AM05 gives the neutral point defect v_W in WRuO4 in P-42_1m, no. 113 (24 atoms per supercell) a N(E) within ~0.4 eV of EF of 0.337 states/eV per atom.
DFT (PBEsol) predicts that SiGeO4 in I4_1md, no. 109 has a volume per atom of 9 Å^3/atom.
DFT (PBE) predicts that TaNbN(100) in P4/nmm, no. 129 (film thickness 6.3 Å) has a N(E) within ~0.2 eV of EF of 0.795 states/eV per atom.
DFT (PBEsol) predicts that Sc2O3 in R3m, no. 160 has a computed bandgap energy of 3.0 eV. In the lab, Sc2O3 (Ia-3) shows a band gap of 6.0 eV (approximate).
DFT-LDA gives RuCo2(0001) in P-3m1, no. 164 (film thickness 6.2 Å) (remark: doubtful: it includes the strain energy of another functional's geometry) a surface energy γ of 2.8 J m⁻².
r2SCAN meta-GGA gives Te substituting for P in GaAl2PAs2 in Cm (1 in 6) (remark: doubtful) a substitution energy E_sub of 1.7 eV.
HSE06 hybrid DFT predicts that the (100) surface of Si3GeSn2 in Imm2 (8.3 Å film, hydrogen-capped) has a computed bandgap energy of 1.4 eV.
HSE03 gives a neutral N interstitial in InAlN2 in P3m1 (under +1.5% of biaxial strain in the (0001) plane (on the ordered crystal's own axes), 36-atom cell) (remark: doubtful) a computed maximum gap around the Fermi energy of 0.556 eV. In the lab, Al0.5In0.5N (alloy, wurtzite, P63mc) shows an optical gap of 2.56 eV (film, sputtered on sapphire, degenerate n-type 10^20-10^21 cm-3, Burstein-Moss shifted).
PET-OMAD-S (machine-learned potential) predicts that HfZrSi2(100) in Pmn2_1, no. 31 (film thickness 3.8 Å) has a surface energy γ of 2.1 J m⁻².
AM05 gives LiGaGe-type LiZnSb a computed maximum gap around the Fermi energy of 0.355 eV and a computed electronic gap between occupied and empty levels of 0.355 eV.
DFT (PBEsol) predicts that the neutral point defect F_i in galena (PbS) in Fm-3m, no. 225 (32 atoms per supercell) has a computed maximum gap around the Fermi energy of 0.274 eV and a computed electronic gap between occupied and empty levels of 0.000 eV. Measurements on undoped PbS (Fm-3m) find a band gap of 0.41 eV (powder, diffuse reflectance).
MACE-MPA-0 (machine-learned potential) gives ScVNi3N5 in Amm2, no. 38 a heat of formation of 0.0 eV atom⁻¹.
DFT (PBE) gives Zn4S2SeTe in Cm, no. 8 a volume per atom of 23 Å^3/atom.
MACE-MPA-0+D3(BJ) (machine-learned potential) predicts that a free-standing 2D crystal of CdCl2 in R-3m, no. 166 (1-layer-thick film) has a heat of formation of -1.2 eV atom⁻¹.
PBE+D3(BJ) predicts that Br substituting for Se in W2Mo2S7Se in P3m1 (1 in 4) has an a-axis length of 3.164 angstrom, a unit cell dimension c of 24.41 angstrom, a mean distance between the dopant and its 3 nearest neighbours of 2.622 angstrom and a relative variation of the volume per atom of 0.018 %.
DFT (PBE) predicts that the neutral point defect Ag_i in AuAg5 in P-3m1, no. 164 (supercell size: 24 atoms, chemical potential limit: Au-rich) (remark: doubtful: it includes the strain energy of another functional's geometry) has an E_f of 6.3 eV.
DFT (PBE) predicts that IrNiGe2(100) in Pmn2_1, no. 31 (film thickness 3.6 Å) has a workfunction of 4.6 eV.
DFT (PBEsol) predicts that the point defect Cu_Zn in MgZnO2 in P4/mmm, no. 123 (-1.5% biaxial strain in the (001) plane, 1/8 doping) has a total spin magnetic moment of the cell of 1 μB and a largest atomic spin magnetic moment of 0.552 μB.
PET-OMat-S+D3(BJ) (machine-learned potential) gives the neutral point defect v_K in KCd4P3 in R-3m, no. 166 (in-plane strain: -3% biaxial, plane: (0001), cell size: 32 atoms, μi = μi(pure element)) an E_f of 2.1 eV.
PET-OMat-S (machine-learned potential) predicts that SrScSi4(100) in I-4m2, no. 119 (film thickness 4.2 Å) has a surface energy γ of 0.6 J m⁻².
DFT (PBE) predicts that In3P2As in I-4m2, no. 119 has a volume per atom of 27 Å^3/atom.
DFT (PBEsol) predicts that Sb substituting for Nb (next to 6 N) in Nb3CN2 in P-6m2 (1 in 12) has a N(E) within ~0.4 eV of EF of 0.386 states/eV per atom.
PBE+D3 predicts that Mg3P2(111) in Pn-3m, no. 224 (film thickness 13.9 Å) has an electron affinity of 2.6 eV.
HSE06@PBE gives InGaO3(11-20) in R3c, no. 161 (film thickness 10.5 Å) an electron affinity of 5.4 eV.